Computed values

cubic YPtBi (space group F-43m, #216), -4.5% biaxial strain in the (111) plane / DFT (r2SCAN) / V/N 24 Å3/atom
monoclinic Co2AgAl3 (space group Cm, #8) / SevenNet-0 (machine-learned potential) / V/N 14 Å3/atom
hexagonal Zr6NiTe2 (space group P-62m, #189) / SevenNet-0 (machine-learned potential) / V/N 21 Å3/atom
trigonal SnGeSSe3 (space group P3m1, #156), -1.6% biaxial strain in the (0001) plane / PBE+D3(BJ) / V/N 23 Å3/atom
wurtzite BeO / DFT-PBE / V/N 7 Å3/atom; vs experiment: volume = 6.90 Å³/atom (diffraction)
trigonal MgZn2Se3 (space group P3m1, #156) / DFT-PBEsol / V/N 24 Å3/atom
monoclinic InAlPAs (space group Pm, #6) / DFT (r2SCAN) / V/N 24 Å3/atom
Ta4MoWCo2 (space group P4/mmm) / EAM (force field) / V/N 16 Å3/atom
trigonal LiCu2 (space group P-3m1, #164) / DFT-PBE / V/N 13 Å3/atom
trigonal Na3ClI2 (space group P-3m1, #164) / DFT (LDA) / V/N 27 Å3/atom
Co3Cu4Pt (space group P3m1) / DFT-PBEsol / V/N 12 Å3/atom
MgZnO2 (space group P3m1), P3m1 order with 50% unlike pairs / DFT-PBEsol / V/N 12 Å3/atom